Computed values

- Ta₃VC₄ (space group Cmmm): LAK density of electronic states g(E) within roughly 0.4 eV on either side of the Fermi level 0.359 states/eV per atom
- ordered Ga₀.₈Al₀.₂As (space group I4̄), -2.4% biaxial strain parallel to (001): GGA-PBEsol V/N 22.4 Å3/atom
- Li₂MgSb (space group P6₃/mmc): PET-MAD-S 1.6 (machine-learned potential) (remark: doubtful: the cell is unstable against strain in DFT) elastic stiffness constant C11 38.35 GPa, elastic stiffness constant C12 50.61 GPa, elastic stiffness constant C13 6.01 GPa, elastic stiffness constant C33 64.94 GPa, elastic stiffness constant C44 16.32 GPa
- Sc3RuC4 (space group Immm): LDA formation energy from the elements -0.60 eV atom⁻¹
- ordered PtNiGe₀.₅Si₁.₅ (space group Pm), -1% biaxial strain parallel to (010): LDA computed band gap Eg 0.00 eV
- BiAsN₂F₂, free-standing 2D crystal: PBE+D3(BJ) computed band gap Eg 2.44 eV
- CsInSeTe (space group Fmmm): mBJ me* 0.51 m0
- Hf3SSe3Te2, sheet: r²SCAN computed min. direct gap 0.533 eV
- Mg2CdZn3O6 (space group P3m1): GGA-PBE V/N 13.0 Å3/atom
- alpha-cristobalite GeO₂ (space group P4₁2₁2): GGA-PBEsol harmonic average of the effective mass of holes over crystal directions 2.489 m0, Voigt–Reuss–Hill shear modulus 22.07 GPa, aggregate Young's modulus Y (VRH) 50.87 GPa, elastic stiffness constant C11 46.28 GPa, elastic stiffness constant C12 4.85 GPa, elastic stiffness constant C13 17.74 GPa [measured: GeO2 (amorphous): shear modulus = 18 GPa, Young's modulus = 43.1 GPa]
- FeOCl-type TiNBr, under uniaxial strain of -3% in the [001] direction: vdW-DF-C09 ΔE vs. the undeformed cell 2.550 meV/atom, σ_uniaxial (tensile > 0) -1.625 GPa
- MgO (space group Pm3̄n): GLLB-SC computed min. direct gap 6.395 eV [measured: MgO (Fm-3m): band gap = 7.8 eV]
- ScGa₂Al₃N₆ (space group Cm): GGA-PBEsol theoretical density 4.274 g/cm³, mean nearest-neighbor separation 1.915 Å, cell length a 5.565 Å, lattice parameter b 9.623 Å, c lattice constant 5.069 Å, lattice parameter β (conventional cell) 90.07 degrees
- FeSn₂ (space group I4/mcm), antiferromagnetic order between adjacent (001) planes: WC magnetization M 0.00 μB/atom
- tetragonal BaTiO₃ (space group P4mm), at a pressure of 4 GPa: GGA-PBE cell length a 3.982 Å, c lattice constant 4.079 Å, theoretical density 5.987 g/cm³, mean nearest-neighbor separation 2.097 Å [measured: BaTiO3 (tetragonal, P4mm) at ambient pressure: a = 3.995, c = 4.034 Å (298 K), density = 6000 kg/m³]
- InGa5Te5Se, sheet: r²SCAN (remark: doubtful) ionization potential 5.52 eV
- Sn₃PO₄F₃ (space group R3), +1% biaxial strain parallel to (0001): HSE06@PBE computed band gap Eg 4.90 eV [measured: unstrained Sn3PO4F3 (R3): band gap = 4.31 eV (powder, 295 K, diffuse reflectance)]
- ordered Mg₀.₅Zn₀.₅O (space group Pmn2₁): rigid-ion Morse (force field) (remark: without LO-TO splitting) highest optical phonon frequency at Γ 649 cm^-1
- Tl (space group P63/mmc), +0.5% biaxial strain in the (0001) plane: GGA-PBEsol (remark: doubtful: the k-mesh, or the interpolation on it, may be too coarse) lowest optical phonon frequency at Γ (imaginary shown as negative) 32.05 cm^-1
- ScTaMnCo (space group P4mm): PET-OMat-S (machine-learned potential) B0 153 GPa
- NiCu₃ (space group P6̄m2): optB88-vdW (remark: doubtful: it includes the strain energy of another functional's geometry) formation energy from the elements 0.03 eV atom⁻¹
- AlNbO4 (space group P-4m2), at 6 GPa: optB88-vdW (remark: doubtful) harmonic average of the effective mass of holes over crystal directions 1.070 m0
- CrTiCN (space group Cm): PET-OMat-S (machine-learned potential) Voigt–Reuss–Hill shear modulus 101.3 GPa, aggregate Young's modulus Y (VRH) 263.4 GPa, ν_VRH 0.299, aggregate compressional wave velocity VP 7.981 km/s, transverse sound velocity vt of the polycrystalline aggregate 4.273 km/s, Debye temperature from elastic wave velocities 672.9 K
- Ga₃Te₂S (space group P3̄m1): r²SCAN theoretical density 6.056 g/cm³, mean nearest-neighbor separation 2.788 Å, cell length a 4.007 Å, c lattice constant 9.790 Å, mean distance between the gallium site and the 6 closest atoms 2.834 Å
- Y₃Sc₂InAs₆ (space group P3m1): r²SCAN V/N 23.0 Å3/atom
- Fe₂Ru₃Ni₃ (space group Pmmm), uniaxial strain ∥ [010]: +2.4%, transverse dimensions constant: r²SCAN magnetization M 1.02 μB/atom
- AlB₂N₃ (space group P6₃mc): LDA static dielectric constant ε0 8.8
- TaSbO₅ (space group I4mm): AM05 me* 0.94 m0
- RuCo3Si4 (space group R3), -2% biaxial strain in the (0001) plane: MACE-MPA-0 (machine-learned potential) V/N 11.2 Å3/atom
- wurtzite AlN (space group P6₃mc), at a pressure of 3 GPa: PET-MAD-S 1.6 (machine-learned potential) V/N 10.3 Å3/atom [measured: AlN (P63mc) at ambient pressure: volume = 10.43 Å³/atom (diffraction)]
- ordered In₀.₂Ga₀.₆Al₀.₂N (space group Imm2): GGA-PBE V/N 12.3 Å3/atom
- cubic BaZrO3 (space group Pm-3m), -1.5% biaxial strain in the (001) plane: LDA V/N 14.1 Å3/atom [measured: unstrained BaZrO3 (Pm-3m): volume = 14.73 Å³/atom (diffraction)]